{"formula": "InPd4Sb3", "case": "(010) film, with a thickness of about 11 Å, orientation given in the ordered crystal's own axes", "xc": "GGA-PBEsol", "lattice parameter a [Å]": 4.062, "b lattice parameter [Å]": 7.023, "avg. NN distance rNN [Å]": 2.651}
{"formula": "MgHfPd2", "sg": "Fm-3m", "case": "Zr substituting for Hf, 1 in 8", "xc": "r²SCAN", "lattice parameter a [Å]": 6.481, "average bond length at the dopant site (8 nearest neighbors) [Å]": 2.827, "change in average atomic volume [%]": 0.255}
{"formula": "monoclinic ordered Cd0.25Zn0.75S0.5Se0.5", "sg": "Cm, monoclinic", "case": "substitutional gold on the cadmium site (Au_Cd), substitution level 1/4", "xc": "r²SCAN", "lattice parameter a [Å]": 13.25, "b lattice parameter [Å]": 3.960, "c [Å]": 6.887, "average bond length at the dopant site (4 nearest neighbors) [Å]": 2.532, "change in average atomic volume [%]": -0.910}
{"formula": "rhombohedral AgInSe2 (silver indium selenide)", "sg": "R-3m, rhombohedral", "case": "substitutional cadmium on the silver site (Cd_Ag), substitution level 1/7", "xc": "r²SCAN", "lattice parameter a [Å]": 3.976, "c [Å]": 19.87, "average bond length at the dopant site (6 nearest neighbors) [Å]": 2.849, "change in average atomic volume [%]": 0.496}
{"formula": "chalcopyrite ZnGeAs2", "sg": "I-42d", "case": "Na substituting for Ge, 25% Na", "xc": "r²SCAN", "lattice parameter a [Å]": 5.595, "c [Å]": 12.07, "average bond length at the dopant site (4 nearest neighbors) [Å]": 2.987, "change in average atomic volume [%]": 4.667}
{"formula": "Cs3Cl2Br", "sg": "P-3m1", "case": "O substituting for Cl, 1 in 8", "xc": "r²SCAN", "lattice parameter a [Å]": 4.998, "c [Å]": 12.13, "average bond length at the dopant site (6 nearest neighbors) [Å]": 3.310, "change in average atomic volume [%]": -2.592}
{"formula": "Ta5Mo3", "sg": "Pmm2", "xc": "r²SCAN", "lattice parameter a [Å]": 3.216, "b lattice parameter [Å]": 6.458, "c [Å]": 6.549}
{"formula": "rhombohedral Al4Pt2Rh", "sg": "R-3m, rhombohedral", "xc": "r²SCAN", "lattice parameter a [Å]": 4.219, "c [Å]": 20.54, "density ρ [g/cm^3]": 9.454, "avg. NN distance rNN [Å]": 2.538, "closest atom–atom distance [Å]": 2.513}
{"formula": "tetragonal MgNiSc", "sg": "P4/mmm, tetragonal", "xc": "r²SCAN", "lattice parameter a [Å]": 3.190, "c [Å]": 10.40, "density ρ [g/cm^3]": 4.015, "avg. NN distance rNN [Å]": 2.755, "closest atom–atom distance [Å]": 2.650}
{"formula": "monoclinic ordered Cd0.5Hg0.25Zn0.25S", "sg": "Pm, monoclinic", "case": "substitutional phosphorus on the sulfur site (P_S) (next to 3 Cd and 1 Zn), P doping level: 6.25%", "xc": "r²SCAN", "lattice parameter a [Å]": 6.710, "b lattice parameter [Å]": 4.022, "c [Å]": 7.097, "average bond length at the dopant site (4 nearest neighbors) [Å]": 2.455, "change in average atomic volume [%]": -0.066}
{"formula": "Ga5AlN5As", "sg": "P3", "case": "In substituting for Ga (site 3 of 3), 20% In", "xc": "r²SCAN", "lattice parameter a [Å]": 5.815, "c [Å]": 5.477, "average bond length at the dopant site (4 nearest neighbors) [Å]": 2.198, "change in average atomic volume [%]": 4.965}
{"formula": "orthorhombic BeTe8Zn7", "sg": "Amm2, orthorhombic", "case": "substitutional indium on the zinc site (In_Zn) (site 1 of 4), substitution level 1/14", "xc": "r²SCAN", "lattice parameter a [Å]": 8.624, "b lattice parameter [Å]": 8.651, "c [Å]": 12.22, "average bond length at the dopant site (4 nearest neighbors) [Å]": 2.898, "change in average atomic volume [%]": 2.563}
{"formula": "post-titanite CaGe2O5", "case": "substitutional chromium on the germanium site (Cr_Ge) (6-fold site), substitution level 1/8", "xc": "HSE06", "lattice parameter a [Å]": 7.358, "b lattice parameter [Å]": 8.266, "c [Å]": 5.728, "average bond length at the dopant site (6 nearest neighbors) [Å]": 1.910, "change in average atomic volume [%]": 0.285}
{"formula": "orthorhombic CoIr2Mo", "sg": "Amm2, orthorhombic", "xc": "GGA-PBEsol", "lattice parameter a [Å]": 4.255, "b lattice parameter [Å]": 5.407, "c [Å]": 9.276}
{"formula": "hexagonal AgBaBi", "sg": "P6_3/mmc, hexagonal", "xc": "GGA-PBEsol", "lattice parameter a [Å]": 4.921, "c [Å]": 9.122, "density ρ [g/cm^3]": 7.883, "avg. NN distance rNN [Å]": 3.109, "closest atom–atom distance [Å]": 2.841, "measured": "a = 4.949, c = 9.132 Å (powder XRD)"}
{"formula": "Sc2SnZn2", "case": "(100) film, with a thickness of about 10 Å, orientation given in the ordered crystal's own axes", "xc": "GGA-PBEsol", "lattice parameter a [Å]": 4.132, "b lattice parameter [Å]": 6.778, "avg. NN distance rNN [Å]": 2.655, "distance between the outermost atomic planes [Å]": 8.924}